First-principles data

r2SCAN predicts that hexagonal Sc3Ru2 (space group P6_3/m, #176) (on the lattice of Lu3Ru2) (remark: doubtful) has a density of states within about 0.2 eV of the Fermi energy of 0.521 states/eV per atom. PBE+D3(BJ) gives monoclinic Mg3Zn4O7 (space group Cm, #8) (Cm order with 48% unlike pairs) (remark: doubtful: it includes the strain energy of another functional's geometry) an E_f of -2.0 eV per atom. LDA predicts that rhombohedral Zn2SSe (space group R3m, #160) has a mean atomic volume of 20 Å³/atom. SevenNet-l3i5 (machine-learned potential) gives rhombohedral ScRuFe2O6 (space group R3, #146) (+0.75% shear strain between [0001] and [11-20]) an E_strain of 0.094 meV/atom and a σ_shear of 0.349 GPa. WC gives Ruddlesden-Popper barium orthoplumbate a calculated band gap of 1.4 eV. In experiments on Ba2PbO4 (I4/mmm), the band gap is 1.45 eV (powder, diffuse reflectance). PBE+U gives tetragonal Eu5Ga2B8 (space group P4/mbm, #127) a mean atomic volume of 17 Å³/atom. HSE06@PBE gives Rb2FBr (space group P4/mbm) a calculated band gap of 4.7 eV. PET-MAD-S 1.6 (machine-learned potential) gives tetragonal In5AlAs6 (space group P-4m2, #115) an elastic modulus C44 of 36.25 GPa, a Voigt-Reuss-Hill Poisson ratio ν_VRH of 0.300, an empirically predicted hardness H_V of 4.013 GPa, a longitudinal acoustic velocity (polycrystalline average) of 4.191 km/s, a speed of sound (shear waves, polycrystal) of 2.238 km/s and a θ_D^el of 246.9 K. LDA predicts that NbWSe3Te (space group P3m1) (+2.25% biaxial strain in the (0001) plane) has a density of states within about 0.2 eV of the Fermi energy of 0.567 states/eV per atom. PBE gives Ba2CoNiTe4 (space group P4mm) a calculated band gap of 0.0 eV. PET-MAD-S 1.6 (machine-learned potential) predicts that half-Heusler LiInSn (remark: without LO-TO splitting) has a highest Γ-point phonon frequency of 224 1/cm. AM05 predicts that rhombohedral Ag3AsO3 (space group R3c, #161) has a harmonic average of the effective mass of holes over crystal directions of 1.151 m_e. PET-OMAD-S (machine-learned potential) predicts that hexagonal close-packed rhenium (+0.75% biaxial strain in the (0001) plane) has an E_strain of 2.888 meV/atom and a mean biaxial stress (tension positive) of 4.256 GPa. rVV10 predicts that hexagonal ScPbPBr2 (space group P-6m2, #187) has a calculated minimum direct band gap of 0.955 eV. SevenNet-0 (machine-learned potential) predicts that trigonal In2Ga3AlSb6 (space group P3m1, #156) has a mean atomic volume of 32 Å³/atom. PBE predicts that lanthanum zirconium oxide pyrochlore has an average electron effective mass of 1.03 m_e.